DD-RSH-CAM with spin-orbit coupling gives rhombohedral Al1 B2 Lu1 O6 [R-3] a calculated band-gap energy of 9.84 eV. HSE06+D3 predicts that KBiTc2O6 [R3] has a calculated band-gap energy of 2.21 eV. r²SCANh gives tetragonal Al1 O4 Sb1 [P-42<sub>1</sub>m] a calculated band-gap energy of 3.64 eV. PBE predicts that cubic Ag1 Mg1 Sn1 [F-43m] has a calculated band-gap energy of 0.00 eV. r²SCAN+U predicts that monoclinic Li4 Mo5 O10 [C2/m] has a calculated band-gap energy of 1.15 eV. r²SCAN+rVV10 gives K2TeI6 [R-3] a calculated band-gap energy of 1.80 eV. Experimentally, K2TeI6 (P21/c) has an optical gap of 1.38 eV (optical). HSE06 gives trigonal Al1 O8 Rb1 W2 [P-3m1] a calculated band-gap energy of 6.31 eV. r²SCAN+rVV10 predicts that orthorhombic Br3 Cs1 Cu2 [Cmcm] has a calculated band-gap energy of 1.86 eV. Measurements on it find an optical gap of 3.89 eV (powder, photoluminescence excitation peak at room temperature). GW (G₀W₀@r²SCAN) predicts that cubic Ba2 Hf1 O6 Sn1 [Fm-3m] has a calculated band-gap energy of 6.35 eV. r²SCAN+rVV10 gives tetragonal Be5 C1 P2 [I-4m2] a calculated band-gap energy of 0.82 eV. BEEF-vdW predicts that monoclinic Fe2 Ge1 Se5 [C2] has a calculated band-gap energy of 0.28 eV. HSE06 gives La2MgTiO6 [R-3] a calculated band-gap energy of 4.97 eV.